DFT results

## SrPbHf2O6 [Pmma, No. 51], ordered, space group Pmma, 33% unlike pairs
HSE06 results
median ħω of optical transitions: 8.540 eV

## Ca2Al2O5 [Ima2], at 4 GPa
rigid-ion Morse (force field) results
V/N: 11.0 Å³ per atom

## InGaO3 [P61, No. 169], -2% uniaxial deformation along [0001]
PET-MAD-S 1.6 (machine-learned potential) results
V/N: 15.6 Å³ per atom
experiment: unstrained InGaO3 (P63/mmc): volume = 11.42 Å³/atom (diffraction)

## NaSrRhF6 [P312]
HSE06 results
V/N: 15.3 Å³ per atom

## Au2HgSiSSe3 [Cm, No. 8]
r2SCANh results
computed E_gap: 1.43 eV

## Sr2LaSnO [P4/mmm, No. 123]
r2SCAN results
enthalpy of formation: -1.62 eV per atom

## HfSn4S4Se6 [P3m1, No. 156], (0001)-plane biaxial strain: +1%
rev-vdW-DF2 results
strong-absorption onset (α = 10 μm⁻¹): 1.579 eV
R(589 nm): 37.74 %
refractive index n (λ = 589 nm): 3.825
optical extinction coefficient at a wavelength of 589 nm: 1.138
refractive index n (λ = 193 nm): 1.392
optical extinction coefficient at a wavelength of 193 nm: 2.394

## Cu2HgSiS2Se2 [Fmm2, No. 42]
r2SCAN results
enthalpy of formation: -0.42 eV per atom

## BaAlBr6 [Fm-3m, No. 225], under 3 GPa pressure
LDA results
N(E) within ~0.2 eV of EF: 0.983 states/eV per atom

## SbOBr [P4/nmm, No. 129], (001)-plane biaxial strain: +1.5%
r2SCAN+D3(BJ) results
computed E_gap: 1.64 eV

## Al3Ga4N4P3 [Imm2]
revTPSS results
remark: doubtful: it includes the strain energy of another functional's geometry
enthalpy of formation: -0.43 eV per atom

## Ni3Pd2Cu [P-3m1, No. 164], under 3 GPa pressure
r2SCAN results
N(E) within ~0.2 eV of EF: 0.693 states/eV per atom
spin polarization near the Fermi level: -57.51 %
max. atomic spin moment ms: 0.975 μ_B

## C6H4Br2O2Te [Pc]
r2SCAN+D3(BJ) results
electron effective mass: 1.80 m₀

## Cd2ZnS2Se [P3m1, No. 156], under 3 GPa pressure
PBEsol results
computed E_gap: 0.64 eV

## K2Se5 [C2/m, No. 12], under 2 GPa pressure
HSE06 results
lattice constant a: 10.38 Å
length of lattice vector b: 8.110 Å
c-axis lattice parameter: 5.020 Å
volumetric mass density: 4.141 g/cm^3
average nearest-neighbour interatomic distance: 2.658 Å
d_min(Se–first shell): 2.353 Å

## ZrAgGa [P63/mmc, No. 194]
PET-OMat-S (machine-learned potential) results
Hill shear modulus: 45.20 GPa
Hill Young's modulus EH: 118.2 GPa
elastic modulus C11: 197.8 GPa
elastic modulus C12: 68.12 GPa
elastic modulus C13: 81.35 GPa
elastic modulus C33: 106.5 GPa